First-principles data

| crystal | space group | system | functional | remark | result | measured |
|---|---|---|---|---|---|---|
| AuCu3-type ScIn3 | Pm-3m | - | DFT-PBE | doubtful | Fermi-surface average of v_F 6.103 10⁵ m/s | - |
| hexagonal close-packed rhenium | - | biaxially strained by +1.5% in the (101̄0) plane | LDA+SOC | doubtful | Fermi-surface average of v_F 4.908 10⁵ m/s | - |
| L10 AuPd | - | - | rVV10 | - | Fermi-surface average of v_F 4.753 10⁵ m/s; direction-averaged ω_p 6.092 eV; in-plane Drude plasma frequency 6.255 eV; intraband plasma energy for polarisation parallel to the c axis 5.753 eV; orientationally averaged ρλ figure of merit 10.01 10⁻¹⁶ Ω m²; in-plane ρ_0 × λ (⊥ c) 8.971 10⁻¹⁶ Ω m² | - |
| Au₃Pb | Pm3̄m, cubic | lattice fixed to that of Pd₃Pb | DFT-r2SCAN | doubtful | Fermi-surface average of v_F 9.355 10⁵ m/s | - |
| D022 vanadium trialuminide | - | +4.5% strain applied along the [110] axis | DFT-r2SCAN | - | Fermi-surface average of v_F 2.173 10⁵ m/s; elastic strain energy 24.94 meV per atom; uniaxial stress σ (positive in tension) 11.58 GPa | - |
| NbPtRuTi | P4mm, tetragonal | - | DFT (LDA) | - | Fermi-surface average of v_F 3.623 10⁵ m/s | - |
| B2 AlIr | Pm3̄m, cubic | biaxially strained by -1% in the (001) plane | DFT-r2SCAN | doubtful | Fermi-surface average of v_F 3.753 10⁵ m/s | - |
| Ga₃Rh | Pm3̄m, cubic | lattice fixed to that of RhAl₃ | WC | doubtful | Fermi-surface average of v_F 4.641 10⁵ m/s | - |
| CdIn2 | Fm-3m | - | PBE+SOC | doubtful | Fermi-surface average of v_F 12.20 10⁵ m/s | - |
| CuZn | Pmma, orthorhombic | lattice fixed to that of AlCu | DFT-PBE | doubtful | Fermi-surface average of v_F 10.18 10⁵ m/s | - |
| In₂Zn | Fm3̄m, cubic | lattice fixed to that of AuIn₂ | DFT-r2SCAN | doubtful | Fermi-surface average of v_F 13.87 10⁵ m/s | - |
| Co₂P (dicobalt phosphide) | Fm3̄m, cubic | lattice fixed to that of Ir₂P | DFT-r2SCAN | - | Fermi-surface average of v_F 4.089 10⁵ m/s; maximum site-projected spin moment 0.000 μ_B; direction-averaged ω_p 4.749 eV; orientationally averaged ρλ figure of merit 9.580 10⁻¹⁶ Ω m² | - |
| cubic rhenium trioxide | - | biaxially strained by +1.2% in the (001) plane | DFT-PBEsol | - | Fermi-surface average of v_F 8.586 10⁵ m/s; direction-averaged ω_p 5.702 eV; in-plane Drude plasma frequency 5.680 eV; intraband plasma energy for polarisation parallel to the c axis 5.747 eV; orientationally averaged ρλ figure of merit 13.20 10⁻¹⁶ Ω m²; in-plane ρ_0 × λ (⊥ c) 13.18 10⁻¹⁶ Ω m² | ReO3 (Pm-3m): plasma energy = 5.5 eV (by Drude analysis of optical data, on a bulk sample) |
| In₃La | Pm3̄m, cubic | - | DFT (LDA) | doubtful | Fermi-surface average of v_F 6.126 10⁵ m/s | - |
| B32 lithium aluminide | - | 15 GPa | revPBE | - | Fermi-surface average of v_F 5.132 10⁵ m/s | - |
| γ-CuTi-type AgTi | - | biaxially strained by +1.5% in the (001) plane | DFT-r2SCAN | doubtful | Fermi-surface average of v_F 3.078 10⁵ m/s; elastic strain energy 3.801 meV per atom | - |